DFT results

compound; symmetry; system; theory; remark; average volume per atom [Å³ per atom]; experimental value
K3TeF; Pm-3m; -; r²SCAN; -; 29; -
RbTlCu2F6; I422; at 4 GPa; r²SCAN; -; 13; -
carbon diselenide; Pa-3; at 6 GPa; vdW-DF2; -; 24; -
Ba2SrLu4O9; R32; at 20 GPa; r²SCAN; -; 14; -
YbB12; Fm-3m; -; HSE; -; 8; volume = 7.99 Å³/atom (293 K, diffraction)
ScRhH6; R-3m; -; GGA-PBEsol; -; 7; -
Ag2NiSn; P4/nmm; -; HSE; doubtful: it relaxed to a cell whose proportions differ from the given one's by over 8%; 17; -
WSn3S3Se5; Pm; -; rev-vdW-DF2; -; 25; -
BiSnPS6; R3; +3% biaxial strain in the (0001) plane; rev-vdW-DF2; -; 22; -
Ta2CrRu; P4/mmm; -; GGA-PBEsol; -; 15; -
Zr2MnCu; Immm; -; MACE-MPA-0 (machine-learned potential); -; 17; -
nickel monosilicide; Pmmn; -; r²SCAN+rVV10; -; 11; NiSi (Pnma): volume = 12.10 Å³/atom (diffraction)